Simulation summary

- Zr₄NiGa (space group #97): optB88-vdW (remark: doubtful: it includes the strain energy of another functional's geometry) formation energy -0.38 eV/atom
- (100) AgCuAl₂Se₄ surface (space group #121), d_slab = 8.4 Å: MS0 electron affinity 4.69 eV
- chalcopyrite magnesium silicon diphosphide, niobium substituting for magnesium (Nb_Mg), 1 in every 10 substituted: DFT (r2SCAN) net spin moment of the cell 1.036 μB, largest spin moment on one atom 0.665 μB
- KLiCrO4 (space group I-4), (100) surface, 11.0 Å film: hybrid DFT (HSE06) mean distance to the nearest neighbour 1.815 Å, distance between the film's outermost nuclei 9.177 Å, shortest distance between two atoms 1.613 Å
- 1T-palladium diselenide, neutral palladium-on-selenium antisite defect (Pd_Se), cell size N_atoms = 27: HSE12s density of states within about 0.4 eV of the Fermi level 0.305 states/eV per atom
- (010) Sr₅SnSe₆ surface (space group #12), d_slab = 6.5 Å: hybrid DFT (HSE06) calculated smallest direct gap 1.887 eV
- (010) Ti₁₃Ni₂ surface (space group #2), d_slab = 12.8 Å: r²SCAN+rVV10 (remark: doubtful: it includes the strain energy of another functional's geometry) surface energy 2.44 J/m2
- tin(IV) sulfide (space group #166), scandium substituting for tin (Sc_Sn) (site 2 of 2), 1 in every 12 substituted: DFT (r2SCAN) (remark: doubtful: it includes the strain energy of another functional's geometry) substitution energy -2.43 eV
- (101) RhPd₄Zn₅ surface (space group #123), d_slab = 5.9 Å: HISS calculated band gap 0.00 eV
- MgSeO4 (space group I-4), S substituting for Se, 1 in 8: hybrid DFT (HSE06) calculated widest gap near the Fermi level 6.145 eV, calculated gap between filled and empty levels 6.145 eV
- RbNa2AuO2 (space group Pnnm): PET-OMat-S (machine-learned potential) volume 19.8 Å³/atom [experiment: volume = 18.90 Å³/atom (diffraction)]
- V3Co2Ga2 (space group R-3m), Mo substituting for V (next to 4 Co, 6 Ga and 4 V), 1 in 12: r²SCAN+rVV10 (remark: doubtful) density of states within about 0.4 eV of the Fermi level 0.586 states/eV per atom, spin polarisation near the Fermi level 22.82 %, net spin moment of the cell 9.809 μB, largest spin moment on one atom 1.264 μB
- ruthenium oxide (space group #205), phosphorus substituting for ruthenium (P_Ru), 1 in every 8 substituted: r²SCAN+D3(BJ)-ATM density of states within about 0.4 eV of the Fermi level 0.582 states/eV per atom
- Hf₃ZrS₂Se₆, neutral hafnium vacancy (V_Hf) (site 1 of 3) in a sheet, relative to the pure elements, supercell of 36 atoms: hybrid DFT (HSE06) (remark: doubtful: it includes the strain energy of another functional's geometry) formation energy 8.77 eV
- (11-20) FrNbF₆ surface (space group #148), d_slab = 12.2 Å: hybrid DFT (HSE06) calculated smallest direct gap 7.462 eV
- Li₂MnBr₅ (space group #8), tin substituting for manganese (Sn_Mn), 1 in every 4 substituted: PET-OMat-S (machine-learned potential) substitution energy 0.31 eV
- Bi3SbSeTe5 (space group Imm2): DFT (r2SCAN) volume 32.8 Å³/atom
- AgZn₃InS₅ (space group #1), antimony substituting for sulfur (Sb_S) (site 2 of 10), 1 in every 20 substituted: DFT (LDA) (remark: doubtful) calculated widest gap near the Fermi level 0.316 eV
- (101) Rb₄SSe surface (space group #123), d_slab = 9.0 Å: HISS electron affinity 0.90 eV
- Zr₂V₃W (space group #166), niobium substituting for zirconium (Nb_Zr), 12.5% Nb-doped: hybrid DFT (HSE06) density of states within about 0.4 eV of the Fermi level 0.988 states/eV per atom
- BaPd₂Al₉ (space group #191), nickel substituting for palladium (Ni_Pd), 1 in every 4 substituted: PET-OMat-S (machine-learned potential) substitution energy 0.06 eV
- (110) BaYIn₂ surface (space group #123), d_slab = 11.0 Å: hybrid DFT (HSE06) (remark: doubtful: it includes the strain energy of another functional's geometry) surface energy 0.61 J/m2
- Cs₂Li₂TiSe₄ (space group #21): SCAN calculated band gap 2.31 eV
- YHf₅In₈ (space group #65), dopants on nearby sites: DFT (r2SCAN) (remark: doubtful: the result may have an error that comes from the set-up or the analysis) interaction energy of the pair (negative for attraction) -0.200 eV
- LaAg₂Al₂ (space group #69): DFT-PBEsol volume 20.9 Å³/atom
- copper chromium disulfide (space group #160): DFT (r2SCAN) magnetic moment 0.75 μB/atom
- Cs₂TcBr₄I₂ (space group #139): rev-vdW-DF2 density of states within about 0.2 eV of the Fermi level 1.443 states/eV per atom
- Mg₂Sn₃ZnO₆ (space group #6), neutral magnesium vacancy (V_Mg) (site 1 of 2), cell size N_atoms = 24: r²SCAN+D3(BJ) mean outward shift of the defect site's first shell of neighbours 0.104 Å, largest shift of a host atom 0.219 Å
- Pt₆Cu₈SnPb (space group #2): r²SCAN+rVV10 (remark: doubtful: it includes the strain energy of another functional's geometry) formation energy -0.15 eV/atom
- tetragonal BaTiO3 (space group P4mm), Mg substituting for Ti, 12.5% Mg: hybrid DFT (HSE06) calculated widest gap near the Fermi level 3.113 eV, calculated gap between filled and empty levels 0.000 eV, net spin moment of the cell 1.997 μB, largest spin moment on one atom 0.213 μB [experiment: undoped BaTiO3 (P4mm): band gap = 3.1 eV (bulk)]
- Na₃HClF (space group #12): SevenNet-l3i5 (machine-learned potential) formation energy -1.52 eV/atom
- (11-20) BaGaSnH surface (space group #156), d_slab = 4.5 Å: MACE-MPA-0 (machine-learned potential) surface energy 0.61 J/m2